Computed values

EAM (force field) gives Ni3Pd4Co (P3m1, no. 156) (remark: without LO-TO splitting) an ω_max(Γ) of 293 1/cm.
GGA-PBEsol predicts that the In5N2PAs2 (100) surface (Imm2, no. 44) (7.8 Å film) has an electron affinity of 4.4 eV.
vdW-DF gives the (100) surface of VTaC2 (C2/m) (19.4 Å film) (remark: doubtful: it includes the strain energy of another functional's geometry) a surface energy per unit area of 1.3 J/m^2.
GGA-PBEsol gives the WV2 (10-10) surface (P63/mmc, no. 194) (8.5 Å film) a near-Fermi-level density of states (DOS, window half-width ≈ 0.2 eV) of 0.964 states/eV per atom.
PBEsol+D3 gives a sheet of AsSe2 (C2/m) (1 layer) a calculated direct band gap of 1.385 eV.
HSE12 gives a Sc atom occupying a Mo lattice site (site 3 of 3) in Mo3TiS7Te (P3m1, no. 156) (1 in 9) a net spin magnetic moment per cell of 2.602 μ_B and a largest local magnetic moment (spin contribution) of 0.555 μ_B.
Experiment gives undoped K2TeBr6 (P21/c) an optical gap of 2.17 eV (optical). HSE gives a Cl atom occupying a Br lattice site (site 1 of 3) in potassium hexabromotellurate (P21/c, no. 14) (4.17% Cl) a calculated widest band gap in the vicinity of the Fermi level of 3.090 eV and a calculated HOMO-LUMO gap of 3.090 eV.
In the lab, bulk FeNb2O6 (columbite, Pbcn) shows an optical gap of 2.08 eV (Fe2+ to Nb5+ charge-transfer transition). HSE predicts that the (010) surface of FeNb2O6 (C2/m) (5.6 Å film) has a calculated bandgap energy of 2.4 eV.
GGA-PBEsol predicts that the PdCoP (100) surface (P4/nmm, no. 129) (3.6 Å film) (remark: doubtful) has a near-Fermi-level density of states (DOS, window half-width ≈ 0.2 eV) of 0.756 states/eV per atom.
PET-OMat-S (machine-learned potential) predicts that the (10-10) surface of Mg2Ga (P-62m) (9.4 Å film) has a surface energy per unit area of 0.6 J/m^2.
sX-LDA predicts that the RbGeSbBr6 (11-20) surface (P312, no. 149) (3.6 Å film) has an electron affinity of 4.0 eV.
r²SCAN predicts that the (101) surface of CoCuSn4 (P4/mmm) (14.4 Å film) (remark: doubtful: the cells may be in different spin or electronic states, so their differences needn't come from the stated change) has a work function φ of 4.4 eV.
SCAN+rVV10 gives the GaPtCoTi (100) surface (I-4m2, no. 119) (9.6 Å film) a near-Fermi-level density of states (DOS, window half-width ≈ 0.2 eV) of 0.649 states/eV per atom.
rVV10 gives a neutral Ti interstitial in Ti6CuAl (P-6m2) (24-atom cell) a near-Fermi-level density of states (DOS, window half-width ≈ 0.4 eV) of 1.207 states/eV per atom.
HSE gives ScAsSe (Pnma, no. 62) a lattice constant a of 6.929 Å, a b of 3.705 Å, a unit cell dimension c of 9.146 Å, a ρ_calc of 5.626 g/cc, an avg. NN distance r_NN of 2.684 Å and a minimum interatomic distance of 2.489 Å.
r²SCAN+D3(BJ)+SOC predicts that the (11-20) surface plane of potassium hexafluoroplatinate(V) (R-3m, no. 166) (7.6 Å film) has a surface energy per unit area of 0.2 J/m^2.
r²SCAN predicts that the Co5Fe (010) surface (Cmmm, no. 65) (21.0 Å film) has a calculated bandgap energy of 0.0 eV.
MS1 gives an In atom occupying a Mg lattice site in ZnPdMgBa (R3m, no. 160) (1 in 8) a near-Fermi-level density of states (DOS, window half-width ≈ 0.4 eV) of 0.538 states/eV per atom.
GGA-PBEsol predicts that the (100) surface of YGe3 (Cmcm) (10.0 Å film) has a work function φ of 4.2 eV.
r²SCAN predicts that a C atom occupying a Se lattice site in palladium diselenide (Pa-3, no. 205) (1 in 16) has a ΔE_sub of 3.5 eV.
r²SCAN gives the AgScF4 (010) surface (P21/c, no. 14) (12.9 Å film) an electron affinity of 3.9 eV.
r²SCAN predicts that a Ge atom occupying a Ga lattice site (site 2 of 2) in Al2GaP3 (P3m1, no. 156) (1 in 8) has a ΔE_sub of 1.8 eV.
MVS predicts that BaCu3S3 (Pm-3n) has a near-Fermi-level density of states (DOS, window half-width ≈ 0.4 eV) of 0.326 states/eV per atom.
HSE gives a (100)-oriented film of TlHBr2 (about 7 Å thick (on the ordered crystal's own axes), with I for the outermost Br) a calculated direct band gap of 3.367 eV.